Calculated properties

When HfMoTiN3 (P3m1) is calculated with PET-OMat-S (machine-learned potential), the volume is 10.5 Å3/atom.

We ran PBEsol+SOC on rocksalt lead monoselenide (Fm-3m) and found that its volume is 28.2 Å3/atom. In the lab, PbSe (Fm-3m) shows a volume of 28.67 Å³/atom (298 K, diffraction).